Calculated properties

GaIn₄Sb₅ (space group Imm2), +2.4% equibiaxial strain in (001) by DFT-r2SCAN → volume 35 Å³/atom
ZnMgO₂ (space group P-6m2) by rigid-ion Morse (force field) → volume 11 Å³/atom
CuAlTi₂ (space group P4/mmm) by DFT-r2SCAN → volume 15 Å³/atom
Ga₄InP₂Sb₃ (space group R3m) by DFT-HSE06 → volume 26 Å³/atom
PdCs₂F₆ (space group P-3m1) by DFT-PBEsol → volume 18 Å³/atom [experimental value: PdCs2F6 (Fm-3m): volume 20.25 Å³/atom (diffraction)]
RbCsHCl (space group R3m), +1.6% equibiaxial strain in (0001) by MS-PBEl → volume 39 Å³/atom
Al₃GaSbAs₃ (space group R3m) by PET-OMAD-S (machine-learned potential) → volume 24 Å³/atom
MoVS₄ (space group Pm) by HSE06+D3(BJ) → volume 16 Å³/atom
As₄Se₃Te₃ (space group Cm) by PET-OMAD-S+D3(BJ) (machine-learned potential) → volume 23 Å³/atom
1T-TiS₂ (space group P-3m1), under uniaxial strain of -1% in the [11-20] direction by rVV10 → volume 19 Å³/atom [experimental value: unstrained TiS2 (P-3m1): volume 19.14 Å³/atom (diffraction)]
GeSi4C5 (space group Imm2) by DFT-PBEsol → volume 11 Å³/atom
Pd₃Mg₂As (space group C2/m) by DFT-PBEsol → volume 15 Å³/atom
CsCl-type MgAu by PET-MAD-S 1.6 (machine-learned potential) → volume 18 Å³/atom [experimental value: volume 17.31 Å³/atom (diffraction)]
TiZrTe₄ (space group C2/m), under uniaxial strain of -1.2% in the [100] direction by r2SCAN+D3(BJ) → volume 29 Å³/atom
W₅Nb₂ (space group R-3m), +1% equibiaxial strain in (0001) by DFT-r2SCAN → volume 17 Å³/atom
In2AlBAs4 (space group Amm2), +0.75% biaxial strain in the (001) plane by N12 → volume 23 Å³/atom
face-centered tetragonal In by DFT-r2SCAN → volume 26 Å³/atom [experimental value: volume 26.14 Å³/atom (diffraction)]
ZrCu₂Te₃ (space group C2/m), under 4 GPa pressure by DFT-HSE06 → volume 24 Å³/atom
PbS₂ (space group R-3m) by r2SCAN+D3(BJ) (remark: doubtful: it relaxed to a cell whose proportions differ from the given one's by over 8%) → volume 24 Å³/atom
rutile SnO₂ by DFT-r2SCAN → volume 12 Å³/atom [experimental value: volume 11.91 Å³/atom (diffraction)]
Pt₃Ti₂ZrSi₃ (space group P3m1), +2% equibiaxial strain in (0001) by PET-OMat-S (machine-learned potential) → volume 18 Å³/atom
RbIF6 (space group R-3m) by DFT-PBEsol (remark: doubtful: two programs disagree under PBEsol) → volume 18 Å³/atom
CsRbLi2Hg2Se4 (space group Cmm2) by AM05 → volume 28 Å³/atom
Zr₃Sc (space group P4/mmm) by DFT-r2SCAN → volume 24 Å³/atom
CsKRb2Mg4P4 (space group I4mm), -1% biaxial strain in the (100) plane by DFT-r2SCAN → volume 27 Å³/atom
HfMgO₃ (space group R3c) by DFT-HSE06 → volume 11 Å³/atom
InPS (space group P2₁/m) by PET-OMat-S (machine-learned potential) → volume 21 Å³/atom
wolframite-type MoNiO₄ by DFT-PBEsol (remark: not the ground state) → volume 10 Å³/atom
AlCu (space group Pnma) by DFT-PBEsol → volume 14 Å³/atom [experimental value: AlCu (C2/m): volume 14.03 Å³/atom (diffraction)]
CdPb₃SSe₃ (space group Imm2), -1% equibiaxial strain in (001) by r2SCAN+rVV10 → volume 26 Å³/atom
AgGeSeS₂ (space group C2/m) by r2SCAN+D3(BJ) → volume 23 Å³/atom
Cu₂BaSi₂N (space group I4/mmm) by MACE-MPA-0 (machine-learned potential) → volume 17 Å³/atom